DFT results

Calculations on K2Au2SnS4 [P-1] with r²SCAN+rVV10 yield an energy required to separate the solid into free neutral atoms of 3.59 eV atom⁻¹. Experiment gives KClO3 (P21/m) a formation enthalpy of -397.7 kJ/mol (298.15 K, National Bureau of Standards evaluation of thermochemical measurements). Calculations on monoclinic KClO3 with vdW-DF3-opt2 yield an E_form of -0.9 eV atom⁻¹. With PBE+U, we obtain for scheelite-type BaMoO4 [I41/a] a modulus of elasticity in shear (isotropic) of 23.2 GPa, a polycrystalline elastic modulus E of 61.0 GPa, a polycrystalline Poisson's ratio ν of 0.316, an elastic tensor component C11 of 87.2 GPa, an elastic tensor component C12 of 46.4 GPa and an elastic tensor component C13 of 38.9 GPa. Experiment gives Er2CdS4 (Fd-3m) a volume of 24.42 Å³/atom (diffraction). With DFT-LDA, we obtain for Er2CdS4 [Fd-3m] a cell volume per atom of 23 Å3/atom. Calculations on rock-salt YbS [Fm-3m] with r²SCAN0 yield an elastic tensor component C33 of 152 GPa, an elastic tensor component C44 of 37.8 GPa and an elastic tensor component C66 of 37.8 GPa. Experimentally, LaIr3 (R-3m) has a = 5.32, c = 26.34 Å (rhombohedral PuNi3 type, hexagonal setting, diffraction). Calculations on LaIr3 [R-3m] with r²SCAN yield a lattice parameter a of 5.388 Å and a cell length c of 26.555 Å. Calculations on inverse Heusler Fe2CoGa with DFT-LDA yield a lattice parameter a of 5.569 Å. In experiments on PbCl2 (Pnma), a = 7.605 Å (compiled crystal data, on the paper's own axes). Calculations on cotunnite (PbCl2) with PBE0 yield a lattice parameter a of 7.750 Å, a cell length b of 4.556 Å and a cell length c of 9.363 Å. Experiment gives ZrSiO4 (I41/amd) a volume of 10.90 Å³/atom (diffraction). With HSEsol, we obtain for zircon-type ZrSiO4 a cell volume per atom of 11 Å3/atom. As measured, MnP4 (P-1) has a = 5.861, b = 5.104, c = 5.836 Å (diffraction, on the paper's own axes). Calculations on 2-MnP4 [P-1] with HSEsol yield a lattice parameter a of 5.036 Å, a cell length b of 5.739 Å, a cell length c of 5.784 Å, a lattice angle α of 107.45 degrees, a β angle of 115.94 degrees and a γ of 93.88 degrees. With G₀W₀@r²SCAN, plus r²SCAN's shift by spin-orbit coupling, we obtain for K3CdB5O10 [P21/c] (using the r²SCAN-relaxed structure) a computed min. direct gap of 7.16 eV. Experiment gives HfC (Fm-3m) a bulk modulus of 241 GPa (298 K). Calculations on NaCl-type HfC (using the r²SCAN-relaxed structure) with RPA yield a bulk modulus B of 244 GPa. With r²SCANh, we obtain for CeRhAs [Pnma] a net spin moment of 0.0 Bohr magnetons per atom. In the lab, BaZn2As2 (Pnma) shows a volume of 23.19 Å³/atom (diffraction). With revPBE, we obtain for α-BaZn2As2 [Pnma] a cell volume per atom of 24 Å3/atom. With HSE06+D3, we obtain for L12 Fe3Pt an E_form of -0.2 eV atom⁻¹. With PBE0, we obtain for α-BiNbO4 (remark: of the electrons alone, at long wavelengths) an index of refraction (n) of 2.25 and a double refraction of 0.0563.